Simulation summary

crystal & space group & system & theory & calculated band gap E$_{g}$ [eV] & measured \\
\hline
trigonal AuLaAs(11-20) surface & P3m1 & 11.0-Å-thick slab & HISS & 0.00 & - \\
Cs$_2$TaBr$_2$I$_4$ & C2/m & - & HSE06 hybrid DFT & 0.00 & - \\
tetragonal VTiGe & P4/nmm & - & HSE06 hybrid DFT & 0.00 & - \\
monoclinic V$_{2}$O$_{3}$ & C2/m & - & HSEsol & 0.00 & V2O3 (monoclinic, antiferromagnetic insulator, C2/c): band gap 0.75 eV (single crystal, optical conductivity) \\
tetragonal Al$_{4}$Ni$_{3}$Ti(100) surface & I4/mmm & 5.8-Å-thick slab & HSEsol & 0.00 & - \\
tetragonal Sn$_{4}$Co(110) surface & I4$_{1}$/acd & 8.7-Å-thick slab & r2SCAN meta-GGA & 0.00 & - \\
orthorhombic Ni$_{3}$Rb$_{2}$S$_{4}$(110) surface & Fmmm & 5.0-Å-thick slab & HISS & 1.03 & - \\
orthorhombic PdSrAs & Cmcm & - & vdW-DF & 0.00 & - \\
MgZr2Rh & P4mm & (110) surface, 6.8 Å film & HSE06 hybrid DFT & 0.00 & - \\
orthorhombic Cd$_{2}$MgO$_{3}$(100) surface & Cmc2$_{1}$ & 5.3-Å-thick slab & r2SCAN meta-GGA & 1.64 & - \\
orthorhombic In$_{2}$ScN$_{3}$ & Immm & - & HSE06 hybrid DFT & 1.91 & - \\
tetragonal Ni$_{2}$SrSi$_{2}$N(100) surface & I4/mmm & 9.5-Å-thick slab & vdW-DF2 & 0.00 & - \\
Li2PbGeS3Se & Cm & (010) surface, 18.4 Å film & r2SCAN meta-GGA & 2.38 & - \\
orthorhombic NbLaO$_{4}$ & Cmc2$_{1}$ & - & HSEsol & 4.46 & NbLaO4 (monoclinic fergusonite, C2/c): band gap 4.35 eV (powder, UV-vis diffuse reflectance) \\
hexagonal RuNbZrC & P-6m2 & - & HSE12s & 0.00 & - \\
Y$_{2}$C & - & (11-20)-oriented slab, approx. thickness 7 Å, Sc instead of the outermost Y & HSE06 hybrid DFT & 0.00 & - \\
Sc5SbSe4 & Immm & - & DFT-LDA & 0.00 & - \\
Nb2NiGe2 & C2/m & - & HSE12s & 0.00 & - \\
trigonal Pu$_{2}$O$_{2}$S & P-3m1 & - & HSE06 hybrid DFT & 0.18 & - \\
monoclinic Ga$_{5}$InTe$_{4}$S$_{2}$ & Cm & - & rVV10 & 0.54 & - \\
monoclinic Sr$_{2}$BaTe$_{2}$S & C2/c & - & HSE06 hybrid DFT & 2.46 & - \\
chalcopyrite ZnSiP$_{2}$ & I-42d & - & DSH & 1.96 & band gap 2.07 eV (chalcopyrite) \\
V7Co6 & R-3m & (10-11) surface, 8.0 Å film & r2SCAN+rVV10 & 0.00 & - \\
trigonal Ti$_{2}$CeO$_{6}$(11-20) surface & P-31m & 10.1-Å-thick slab & GGA-PBEsol & 1.72 & bulk Ti2CeO6 (C2/m): band gap 2.7 eV \\
orthorhombic CuPd$_{2}$La$_{2}$(100) surface & Immm & 9.1-Å-thick slab & HISS+SOC & 0.00 & - \\
rhombohedral BiKSSe & R3m & - & GGA-PBEsol & 1.27 & - \\
rhombohedral ordered YGa$_{1.5}$Al$_{1.5}$ & R-3m & - & HSE06 hybrid DFT & 0.00 & - \\
trigonal Al$_{2}$Pd$_{3}$Hf(10-10) surface & P-3m1 & 3.8-Å-thick slab & GGA-PBEsol & 0.00 & - \\
Al$_{3}$Ag$_{4}$ & - & (100)-oriented slab, film thickness ~11 Å, {211}-oriented with respect to the parent cubic axes, Li in place of the outermost Ag & HSE12s & 0.00 & - \\
tetragonal Al$_{4}$PtIr$_{3}$(110) surface & P4/mmm & 10.3-Å-thick slab & HISS & 0.00 & - \\
β-Nb$_{2}$C(10-10) surface & P-31m & 20.2-Å-thick slab & HSE06 hybrid DFT & 0.00 & bulk NbC0.5 (alloy, orthorhombic): band gap 0 eV (a metal, no gap) \\
triclinic Sn$_{2}$CuLa$_{8}$ & P-1 & - & HSE06 hybrid DFT & 0.00 & - \\